DFT results

We ran GFN1-xTB (tight binding) on WSSe (P-6m2) (ε_biax = -2.4% in the (0001) plane, all other strains zero) (remark: without LO-TO splitting) and found that its highest optical phonon frequency at Γ is 460 1/cm. Experiment gives WSSe (P3m1) a highest zone-centre phonon of 422 cm⁻¹ (film, 1 layer, 10 K, Raman).